Computed values

Formula	Symmetry	System	Functional	Remark	Result	expt.
Ti2HfMoC4	C2/m	-0.75% biaxial strain in the (001) plane	r2SCAN+D3(BJ)-ATM+SOC	-	DOS within ~0.2 eV of E<sub>F</sub> 0.320 states/eV per atom	-
cubic Ta<sub>7</sub>Co	Im-3m, cubic	-	r2SCAN	-	DOS within ~0.2 eV of E<sub>F</sub> 1.017 states/eV per atom	-
rhombohedral Rb<sub>2</sub>K<sub>2</sub>CdBi<sub>2</sub>	R-3m, rhombohedral	ε<sub>biax</sub> = +1% in the (10-10) plane	r2SCAN	-	CBM effective mass 0.20 m_0	-
Pt4CoRhCu8	P2/m	-	MACE-MPA-0 (machine-learned potential)	-	bulk elastic modulus 181 GPa	-
rhombohedral SnGe<sub>6</sub>Se<sub>3</sub>Te<sub>4</sub>	R3m, rhombohedral	ε<sub>biax</sub> = -0.75% in the (0001) plane	r2SCAN+rVV10	-	energy relative to the unstrained structure 0.860 meV/atom; half-trace of the in-plane stress tensor (compression negative) -0.703 GPa	-
orthorhombic NiPtSi<sub>2</sub>	Pmc2<sub>1</sub>, orthorhombic	with the lattice vectors of IrPtSi<sub>2</sub>	SevenNet-l3i5 (machine-learned potential)	-	bulk elastic modulus 114 GPa	-
tetragonal MgRhCo<sub>2</sub>C	P4/mmm, tetragonal	-	HSE06	-	DOS within ~0.2 eV of E<sub>F</sub> 0.234 states/eV per atom; spin polarisation in the vicinity of the Fermi level -7.24 %; maximum spin magnetic moment on a single atom 1.663 μ_B	-
tetragonal Cr<sub>5</sub>Ir	P4/mmm, tetragonal	ε<sub>biax</sub> = -3% in the (001) plane	OFR2	doubtful	total magnetic moment per atom 0.21 μ_B/atom	-
YSc2Al2N5	R3m	-	PBEsol	doubtful: the gap is so narrow that the bands may be inverted	CBM effective mass 0.30 m_0	-
gamma-lithium phosphate	-	-	PET-OMAD-S (machine-learned potential)	-	frequency of the lowest Γ-point optical mode (negative values denote imaginary frequencies) 88.06 cm^-1	-
cubic Zr<sub>2</sub>Mn<sub>6</sub>B	Fm-3m, cubic	-	PBEsol	-	ΔE<sub>f</sub> -0.02 eV atom⁻¹	-
monoclinic ZnCuAg<sub>3</sub>	Cm, monoclinic	-	PET-MAD-S 1.6 (machine-learned potential)	-	cell volume per atom 15.5 Å3/atom	-
rutile tin dioxide	-	ε<sub>biax</sub> = +3% in the (100) plane	r2SCAN	-	cell volume per atom 12.3 Å3/atom	unstrained SnO2 (P42/mnm): volume 11.91 Å³/atom (diffraction)
Cu₃K₂P₂Rb	No. 166	[112̄0] axis strained uniaxially by +0.75%	PBE0	-	calculated band gap E<sub>g</sub> 2.81 eV	-
trigonal PbHg<sub>2</sub>Te<sub>3</sub>	P-3m1, trigonal	-	r2SCAN	-	ΔE<sub>f</sub> -0.19 eV atom⁻¹	-
rhombohedral MgY<sub>2</sub>Ni<sub>9</sub>	R3m, rhombohedral	ε<sub>biax</sub> = +0.75% in the (10-10) plane	r2SCAN	-	DOS within ~0.4 eV of E<sub>F</sub> 0.829 states/eV per atom; spin polarisation in the vicinity of the Fermi level -40.84 %; maximum spin magnetic moment on a single atom 0.413 μ_B	-
R-niobium pentoxide	C2/m, monoclinic	(100)-plane biaxial strain: +1.5%, cell clamped out of plane	DD-r2SCANH	-	calculated band gap E<sub>g</sub> 4.76 eV	Nb2O5 (phase not stated): band gap 3.4 eV (n-type)
cubic CoCuSb	F-43m, cubic	-	r2SCAN	-	cell volume per atom 16.7 Å3/atom	-
Rb2ZrClBr5	I4mm	-	PBEsol	without LO-TO splitting	highest phonon wavenumber at q = 0 (without LO–TO splitting) 303 cm^-1	-
tetragonal bismuth phosphate (BiPO<sub>4</sub>)	I4<sub>1</sub>/a, tetragonal	-	r2SCAN	-	cell volume per atom 11.7 Å3/atom	BiPO4 (P21/m): volume 13.44 Å³/atom (diffraction)
hexagonal Ta<sub>2</sub>Fe<sub>3</sub>Co	P6<sub>3</sub>/mmc, hexagonal	-	MACE-MPA-0 (machine-learned potential)	-	elastic stiffness coefficient c<sub>44</sub> 47.65 GPa; ν<sub>H</sub> 0.351; v<sub>L</sub> (polycrystal) 4.648 km s⁻¹; transverse acoustic velocity v<sub>T</sub> in polycrystalline form 2.226 km s⁻¹; Debye temperature derived from elastic moduli 316.6 K	-
FeIr4	C2/m	-	r2SCAN	-	total magnetic moment per atom 0.00 μ_B/atom	-
orthorhombic MgScNO	Pbcm, orthorhombic	under 3 GPa pressure	r2SCAN	-	calculated band gap E<sub>g</sub> 1.90 eV	-
cubic BaMoSe<sub>3</sub>	Pm-3m, cubic	-	r2SCAN	-	bulk elastic modulus 77 GPa	-